Calculated properties

Compound, Symmetry, Case, experimental value, Theory, Remark, Result
trigonal In₃P₂As, P3m1, -, -, PBE+D3(BJ), -, bulk modulus B 61 GPa
trigonal InBN₂, P3m1, -, -, PET-OMAD-S (machine-learned potential), -, stiffness matrix element C11 86.01 GPa; stiffness matrix element C12 259.1 GPa; stiffness matrix element C13 109.6 GPa; stiffness matrix element C33 544.1 GPa; stiffness matrix element C44 62.63 GPa
hexagonal AlBN₂, P-6m2, -, -, rev-vdW-DF2, -, ΔH_f -0.50 eV per atom
rhombohedral MnCo₃PbGa₃, R3, -, -, MACE-MPA-0 (machine-learned potential), doubtful: it relaxed to a cell whose proportions differ from the given one's by over 8%; without LO-TO splitting, highest optical phonon frequency at Γ 250 cm^-1
orthorhombic EuGa₂B₂O₇, Cmcm, -, -, PBE+U, -, average volume per atom 12.2 Å^3/atom
Y2Sc2InN5, R3m, -, -, DFT (PBEsol), -, computed energy band gap 0.51 eV
indium monosulfide, -, isolated sheet, -, PBEsol+D3, -, ionization potential (IP) 6.41 eV
monoclinic Gd₃Fe₂Pt₅Sb₄, C2/m, -, -, PBE+U, -, "computed gap between occupied and unoccupied bands at the sampled k-points (may overestimate the band gap, reported as 0 below 0.1 eV) 0.00 eV"
tetragonal barium aluminum tantalate, P4/mmm, under +3.6% shear between [100] and [001], -, r2SCAN meta-GGA, -, elastic strain energy 6.941 meV/atom; shear stress 4.801 GPa
Ta2CN, C2/m, -, -, DFT (PBE), -, ΔH_f -0.81 eV per atom
monoclinic Li₆F₅Br, P2/m, under 4 GPa, -, DFT-LDA, -, electron band mass 0.78 m_e
trigonal In₂PAs, P3m1, "-1.5% [0001] uniaxial strain, lateral dimensions fixed", -, PET-OMat-S (machine-learned potential), -, frequency of the lowest Γ-point optical mode (negative values denote imaginary frequencies) 43.49 cm^-1
PbS, P63/mmc, -, "PbS (cubic, Fm-3m): density 7.5 g/cm³", r2SCAN meta-GGA, -, "calculated density 6.126 g cm⁻³; mean nearest-neighbor separation 2.886 Å; a-axis length 4.998 Å; c lattice constant 5.996 Å; ⟨d_NN⟩ (Pb site, 4-fold coordination) 2.914 Å"
Pt3Cu3Al2, R-3m, -, -, PET-OMat-S (machine-learned potential), without LO-TO splitting, highest optical phonon frequency at Γ 283 cm^-1
beta-silicon nitride, -, input structure in space group P63/m, -, PET-OMat-S (machine-learned potential), -, energy per atom referenced to the P31c structure 3.49 meV/atom
monoclinic SnMgO₂, P2₁/m, (001)-plane biaxial strain: -1.5%, -, PBE0@PBE, -, computed energy band gap 3.18 eV
orthorhombic lithium orthotitanate, Cmcm, under +4.5% shear between [001] and [010], -, HSE06 hybrid DFT, -, computed energy band gap 6.40 eV
K5NaSe3, P-62m, -, -, DFT (PBE), -, average volume per atom 37.7 Å^3/atom
Fe2Co, R32, -2.25% biaxial strain in the (0001) plane, -, PET-MAD-S 1.6 (machine-learned potential), -, elastic strain energy 19.63 meV/atom; mean in-plane stress σ_∥ (positive = tensile) -14.86 GPa
trigonal Al₅GaP₆, P31m, -, -, PET-MAD-S 1.6 (machine-learned potential), without LO-TO splitting, highest optical phonon frequency at Γ 436 cm^-1
hexagonal silver hydride, P6₃mc, -, -, DFT (PBEsol), -, computed energy band gap 0.76 eV
orthorhombic tantala, Cmmm, (001)-plane biaxial strain: -3%, -, SCAN, -, hole effective mass (harmonic mean over directions) 2.148 m_e
trigonal In₃B₃N₅P, P3m1, -, -, DFT-LDA, -, D(E) averaged from about 0.4 eV below to about 0.4 eV above E_F 0.173 states/eV per atom
hexagonal silicon carbide, P6₃/mmc, -, SiC (R3m): volume 10.33 Å³/atom (diffraction), non-SCC DFTB (tight binding), -, average volume per atom 11.5 Å^3/atom
PbSn3Ge4, Amm2, -, -, GFN1-xTB (tight binding), -, average volume per atom 29.1 Å^3/atom
Al4P2AsSb, Pmm2, -, -, DFT (PBEsol), -, maximum distance from Al to its first-shell neighbors 2.619 Å
Sr2TiMnO6, P4/mmm, at 4 GPa, -, PBE+U, not the ground state, magnetization M 0.31 μB/atom
WSb2, Pnnm, -, -, DFT (PBEsol), -, ΔH_f 0.36 eV per atom
orthorhombic Ag₂AuSn, Pmm2, at the lattice parameters of Ag₂CuSn, -, PW91, -, D(E) averaged from about 0.2 eV below to about 0.2 eV above E_F 0.252 states/eV per atom
Ge2BiSbTe5, R3m, -, -, optB88-vdW, -, stiffness matrix element C44 10.33 GPa
ZrSi3O8, Fmm2, +1.5% biaxial strain in the (100) plane, -, r2SCAN meta-GGA, -, elastic strain energy 3.680 meV/atom; mean in-plane stress σ_∥ (positive = tensile) 2.094 GPa
rhombohedral FeAlO₃, R32, under 4 GPa, -, DFT (PBEsol), -, largest atomic spin magnetic moment 3.332 Bohr magnetons